According to MACE-MPA-0 (machine-learned potential), KInSe2 [I-42d, tetragonal] has a cell volume per atom of 34 Å³ per atom. In experiments on KInSe2 (C2/c), the volume is 31.17 Å³/atom (diffraction).